Calculated properties

Calculations on Cd7HgSe7Te (P3m1) with DFT-HSE06 yield a theoretical band gap of 0.64 eV.

Calculations on Zn$_3$Cd$_3$S$_2$Se$_4$ (#156) with TASK yield an effective mass of electrons of 0.19 m₀.

With DFT-PBEsol, we obtain for CoFeB$_2$ (#26) an average volume per atom of 7.6 Å³/atom.

Calculations on Rb$_3$PoF (#221) with B1WC yield a theoretical minimum direct band gap of 2.566 eV.

Calculations on ZnAgCuBr$_4$ (#1) (ordered P1 structure with 50% unlike-atom pairs) with DFT (LDA) (remark: doubtful: it includes the strain energy of another functional's geometry) yield a total-energy difference E − E(ordered P222) of 20.22 meV per atom.

With PBEsol+SOC, we obtain for VIr (P4/mmm) (on the lattice of VCu) a N(E) within ~0.2 eV of E$_F$ of 1.182 states/eV per atom.

Calculations on IrNi5 (P-62m) (+0.75% biaxial strain in the (0001) plane) with DFT-r2SCAN yield a magnetization M of 0.78 Bohr magnetons per atom.

Calculations on ordered W$_3$Te$_{0.5}$S$_{1.5}$ (#38) with rVV10 yield an average volume per atom of 18.4 Å³/atom.

Calculations on InB6N4Sb3 (Imm2) with MS-PBEl yield a N(E) within ~0.4 eV of E$_F$ of 0.134 states/eV per atom.

As measured, unstrained MgF2 (rutile, P42/mnm) has a highest zone-centre phonon of 511.2 cm⁻¹ (single crystal, 300 K, Raman spectroscopy). Calculations on tetragonal MgF$_2$ (ε$_{biax}$ = +3% in the (110) plane) with DFT-r2SCAN (remark: without LO-TO splitting) yield a highest phonon wavenumber at q = 0 (without LO–TO splitting) of 498 1/cm.

With MACE-MPA-0 (machine-learned potential), we obtain for GaMnZrC (#187) a ΔE$_f$ of -0.36 eV per atom.

Calculations on InCr (#129) with SCAN+rVV10 (remark: not the ground state; doubtful) yield an average volume per atom of 16.9 Å³/atom.

With PET-OMat-S (machine-learned potential), we obtain for Be$_3$MgTe$_4$ (#215) a G$_H$ of 25.41 GPa, a Young's modulus (Voigt–Reuss–Hill average) of 64.72 GPa, an elastic stiffness constant C$_{11}$ of 72.75 GPa, an elastic stiffness constant C$_{12}$ of 35.08 GPa, an elastic stiffness constant C$_{44}$ of 31.05 GPa and a Voigt-Reuss-Hill Poisson ratio ν$_{VRH}$ of 0.274.

Calculations on double perovskite NbCoSr$_2$O$_6$ (#225) with DFT (LDA) yield an average volume per atom of 11.2 Å³/atom.

In the lab, unstrained ZnS (6H, P63mc) shows a = 3.82, c = 18.71 Å and a density of 4.099 g/cm³. Calculations on 6H-ZnS (#186) (ε$_{biax}$ = +1% in the (10-10) plane) with DFT-HSE06 yield a length of lattice vector c of 18.98 angstrom, a D$_{calc}$ of 4.011 g/cm³, a mean nearest-neighbor separation of 2.351 angstrom, a shortest S–neighbor distance in the first coordination shell of 2.351 angstrom, a longest S–neighbour distance in the first coordination sphere of 2.366 angstrom and a strain perpendicular to the (10-10) plane of -0.757 %.

Calculations on C$_2$H$_4$N$_2$Se$_2$ (#14) with rVV10 yield an average volume per atom of 13.5 Å³/atom.

With PET-OMat-S+D3(BJ) (machine-learned potential), we obtain for Bi4Sb2Te9 (Cm) a minimum optical phonon frequency ω$_{min}$ at the Γ point (imaginary modes negative) of 32.87 1/cm.

Calculations on KHBr$_2$ (#140) (shear strain of +3% between the [001] and [100] directions) with PBE0 yield a theoretical band gap of 6.16 eV.

Calculations on MoBr$_4$ (#12) (+0.8% [001] uniaxial strain) with r²SCAN+rVV10 yield a longest Br–neighbour distance in the first coordination sphere of 2.652 angstrom.

With PBEsol+SOC, we obtain for SmO$_2$ (#12) a N(E) within ~0.4 eV of E$_F$ of 1.915 states/eV per atom, a maximum atom-resolved spin moment of 4.957 μB and a magnitude of the largest atomic orbital magnetic moment of 2.021 μB.

With DFT-HSE06, we obtain for SnGeSTe (Pm) (+3% uniaxial strain along [010], other dimensions held) a theoretical minimum direct band gap of 1.075 eV and a harmonic mean of the directional hole effective masses of 0.266 m₀.

With PBE0@PBE, we obtain for Mo4SeTe7 (P3m1) (-3.6% biaxial strain in the (0001) plane) a theoretical minimum direct band gap of 1.977 eV.

Calculations on PbK$_2$As$_2$ (#72) with DFT-PBEsol (remark: doubtful) yield an effective mass of electrons of 1.12 m₀.

With PET-OMat-S (machine-learned potential), we obtain for CrCoGe (P-62m) an elastic stiffness constant C$_{44}$ of 88.90 GPa, a Voigt-Reuss-Hill Poisson ratio ν$_{VRH}$ of 0.295, an isotropic aggregate V$_P$ of 5.440 km s⁻¹, a polycrystalline transverse sound velocity of 2.933 km s⁻¹ and a Θ$_D$ (elastic) of 414.6 K.